Calculated properties

With GW (G0W0 from HSE06), we obtain for BP (space group P42/mnm) a calculated band gap of 1.32 eV. Experimentally, BP (F-43m) has a band gap of 2.0 eV (300 K).
Calculations on a (1 0 0)-oriented surface of ZnHgMgS3 (space group Imm2) (7.9 Å slab) with HSE12s yield a calculated band gap of 2.57 eV.
With HSE06+D3, we obtain for Sb3As5Se12 (space group Pm) a calculated band gap of 0.97 eV.
Calculations on a (10-10)-oriented surface of TaCaN2 (space group R-3m) (4.5 Å slab) with rev-vdW-DF2 yield a calculated band gap of 0.00 eV.
Calculations on the (110) surface of epsilon-Ti2N (space group P42/mnm) (3.5 Å film) with HSE06 hybrid DFT yield a calculated band gap of 0.00 eV.
Calculations on NiV (space group P4/mmm) with r2SCAN meta-GGA yield a calculated band gap of 0.00 eV.
With HSE06 hybrid DFT, we obtain for ordered Sc0.6In0.2Ga0.2N (space group Imm2) a calculated band gap of 2.14 eV.
With HSE06 hybrid DFT, we obtain for the (010) surface of MgHgS2 (space group Cm) (5.7 Å film) a calculated band gap of 3.12 eV.
Calculations on a sheet of TaCo2Te3 (space group P21/m) (2 layers) with PBEsol+DMFT yield a calculated band gap of 0.00 eV.
Calculations on BaPb2Zr3O9 (space group C2) with LAK yield a calculated band gap of 4.20 eV.
With HSE06 hybrid DFT, we obtain for a (11-20)-oriented surface of CuNiCo2 (space group R3m) (3.7 Å slab) a calculated band gap of 0.00 eV.
With HSE06 hybrid DFT, we obtain for a (1 1 0)-oriented surface of Pt8Ir (space group I4/mmm) (11.7 Å slab) a calculated band gap of 0.00 eV.
With mBEEF, we obtain for aluminum (space group P4_132) a calculated band gap of 0.00 eV. In experiments on Al (Fm-3m), the band gap is 0 eV (a metal, no gap).
Calculations on InSb3SeSTe4 (space group Pm) with HSEsol yield a calculated band gap of 0.59 eV.
Calculations on NiC4N2H8O4 (space group C2/m) with optPBE-vdW yield a calculated band gap of 0.83 eV.
Calculations on a (1 0 0)-oriented surface of FeHf4 (space group I4/m) (3.8 Å slab) with HISS yield a calculated band gap of 0.00 eV.